Simulation summary

Crystal, Symmetry, Case, measured, Theory, Formation enthalpy [eV atom⁻¹]
α-GeSe, Pnma, -, "formation enthalpy = -50.3 kJ/mol (298.15 K, fluorine combustion calorimetry)", HSE06+D3, -0.27
Sr3P4, Fdd2, -, -, r2SCAN+rVV10, -1.16
Co8Al, I4/mmm, -, -, r2SCAN meta-GGA, -0.07
BaOsB, P4/nmm, -, -, r2SCAN meta-GGA, -0.22
Sb4Te3Se3, R3m, -, -, rev-vdW-DF2, -0.20
Zn3(BO3)2, P-1, -, -, r2SCAN meta-GGA, -2.08
Pd5Cu2Al, Pbam, -, -, r2SCAN meta-GGA, -0.40
Sr3Al2P4, C2/c, -, -, r2SCAN+rVV10, -1.19
Cs2AgNdBr6, Fm-3m, -, -, HSEsol, -1.75
orthorhombic perovskite LaCrO3, -, -, "formation enthalpy = -1536 kJ/mol (298.15 K, from solid-state cell emf measured at 875-1175 K)", HSE06 hybrid DFT, -3.05
Y2CTe, P63/mmc, -, -, r2SCAN meta-GGA, -1.09
TbZrSb, I4/mmm, -, -, DFT (PBEsol), -0.88
Y5Pt3, P63/mcm, -, -, r2SCAN meta-GGA, -1.05
Sc16MnAl47, I4/mmm, no spin, -, r2SCAN meta-GGA, -0.46
KFeP, P4/nmm, -, -, r2SCAN+rVV10, -0.43
hexagonal GeSb2Te4, -, -, "formation enthalpy = -79.14 kJ/mol, or -0.1172 eV/atom (layered tetradymite-like, 298 K, silver-saturated, extrapolated from 455-505 K, EMF of galvanic cells)", r2SCAN+rVV10, -0.10